Experimentally, MgZnO2 (alloy, P63mc) has a band gap of 4.5 eV (film).
Task: estimate the RS-DDH result for MgZnO2 (R-3m) (+5.4% shear strain between [0001] and [11-20]).
Answer: theoretical min. direct gap 5.467 eV

Q: What does PBE0 give for rhombohedral GeSb<sub>2</sub>Se<sub>4</sub> (R-3m) (-0.75% uniaxial strain along [0001])?
A: The theoretical min. direct gap is 0.914 eV.

Task: estimate the HISS result for monoclinic Cu<sub>2</sub>HgGeS<sub>2</sub>Te<sub>2</sub> (C2) (+1% biaxial strain in the (010) plane).
Answer: theoretical min. direct gap 1.200 eV, strain energy 1.102 meV/atom and ⟨σ<sub>∥</sub>⟩ (tension positive) 0.740 GPa

Q: What does HSE06 give for MgHgO2 (P63/mmc)?
A: The theoretical min. direct gap is 3.350 eV.

Task: estimate the LDA result for Mg2CdZnO4 (R3m) (+3% uniaxial strain along [0001], other dimensions held).
Answer: theoretical min. direct gap 1.257 eV

Task: estimate the HSE06 result for orthorhombic ordered In<sub>0.25</sub>Ga<sub>0.25</sub>Al<sub>0.5</sub>N (Amm2).
Answer: theoretical min. direct gap 2.899 eV

Q: What does HSE06+D3 give for monoclinic CaClI (C2/m)?
A: The theoretical min. direct gap is 5.380 eV.

Q: What does HSE06 give for orthorhombic ordered Rb<sub>0.75</sub>K<sub>0.25</sub>I (Cmmm) (-3% biaxial strain in the (001) plane)?
A: The theoretical min. direct gap is 4.861 eV.

Task: estimate the HSE06 result for trigonal CaZn<sub>5</sub>Te<sub>6</sub> (P3m1).
Answer: theoretical min. direct gap 2.050 eV

Task: estimate the HSE06 result for trigonal ordered Ti<sub>0.25</sub>Zr<sub>0.75</sub>S<sub>1.25</sub>Se<sub>0.75</sub> (P3m1).
Answer: theoretical min. direct gap 0.745 eV and direction-averaged hole mass m<sub>h</sub> (harmonic mean) 0.275 m0

Task: estimate the HSE06 result for orthorhombic HfTi<sub>2</sub>SiO<sub>8</sub> (Imm2).
Answer: theoretical min. direct gap 3.418 eV

Measurements on YTaO4 (C2/c) find a band gap of 5.0 eV (transmittance).
Q: What does DD-r²SCANH give for YTaO4 (I41/amd)?
A: The theoretical min. direct gap is 7.141 eV.

Task: estimate the HSE06 result for RbLi2BiBr3Cl3 (#1) (-0.5% (100) biaxial strain).
Answer: theoretical min. direct gap 4.565 eV

Task: estimate the HSEsol result for tetragonal TiSiC<sub>2</sub> (P-4m2) (-1% uniaxial strain along [110]).
Answer: theoretical min. direct gap 1.527 eV

Task: estimate the B1WC result for cubic Sc<sub>5</sub>AuS<sub>8</sub> (F-43m).
Answer: theoretical min. direct gap 1.904 eV

Q: What does DD-r²SCANH give for Sr4NBiO (I4mm)?
A: The theoretical min. direct gap is 1.338 eV.

Q: What does HSE06 give for hexagonal ordered Cs<sub>0.5</sub>Rb<sub>0.5</sub>YO<sub>2</sub> (P-6m2) (on the lattice of CsRbLa2O4)?
A: The theoretical min. direct gap is 4.337 eV.

Task: estimate the HSE06+D3(BJ) result for orthorhombic BrF<sub>5</sub> (Cmc2<sub>1</sub>) (at 3 GPa).
Answer: theoretical min. direct gap 5.626 eV

Q: What does rev-vdW-DF2 give for ScCu2YO4 (P-3m1)?
A: The theoretical min. direct gap is 2.535 eV.

Q: What does PBEsol give for Y2CN2O2 (P-3m1) (+2.25% shear strain between [11-20] and [1-100])?
A: The theoretical min. direct gap is 3.898 eV.

Q: What does mTASK give for rhombohedral Cd<sub>3</sub>Al<sub>2</sub>Te<sub>6</sub> (R3) (on the lattice of Zn3Al2Te6)?
A: The theoretical min. direct gap is 3.120 eV.

Task: estimate the r²SCAN+SOC result for orthorhombic BaAu<sub>2</sub>GeTe<sub>4</sub> (I222) (remark: doubtful: the gap is so narrow that the bands may be crossed or inverted).
Answer: theoretical min. direct gap 0.051 eV

Task: estimate the MGGAC result for trigonal Mg<sub>2</sub>Cd<sub>4</sub>Se<sub>5</sub>Te (P3m1).
Answer: theoretical min. direct gap 1.510 eV

Q: What does rev-vdW-DF2 give for rhombohedral YHBrI (R3m)?
A: The theoretical min. direct gap is 3.274 eV.

Q: What does TASK give for tetragonal Rb<sub>2</sub>HgSiSe<sub>4</sub> (I-42m)?
A: The theoretical min. direct gap is 2.689 eV.

Task: estimate the GW (G₀W₀@r²SCAN) result for trigonal IrSF (P3m1) (at 6 GPa).
Answer: theoretical min. direct gap 2.963 eV

Task: estimate the mTASK result for monoclinic ordered Sc<sub>0.5</sub>In<sub>0.25</sub>Al<sub>0.25</sub>N (P2/m).
Answer: theoretical min. direct gap 2.513 eV

Task: estimate the rVV10 result for rhombohedral BaBi<sub>2</sub>S<sub>4</sub> (R-3m).
Answer: theoretical min. direct gap 0.767 eV

When AlN (F-43m) is measured, the smallest direct gap is 5.93 eV (film, spectroscopic ellipsometry).
Task: estimate the PBEsol result for tetragonal AlN (P4<sub>2</sub>/mnm) (at 12 GPa).
Answer: theoretical min. direct gap 4.118 eV

Q: What does r2SCAN give for rhombohedral ordered Hg<sub>0.2</sub>Mg<sub>0.8</sub>Se<sub>0.4</sub>Te<sub>0.6</sub> (R3m)?
A: The theoretical min. direct gap is 1.223 eV.

Q: What does M05-2X give for β-Ge<sub>3</sub>N<sub>4</sub> (P6<sub>3</sub>/m) (-3% biaxial strain in the (10-10) plane, other dimensions held)?
A: The theoretical min. direct gap is 7.644 eV.

Task: estimate the HSE06 result for tetragonal ordered GaP<sub>0.4</sub>As<sub>0.4</sub>Sb<sub>0.2</sub> (I-4m2).
Answer: theoretical min. direct gap 1.314 eV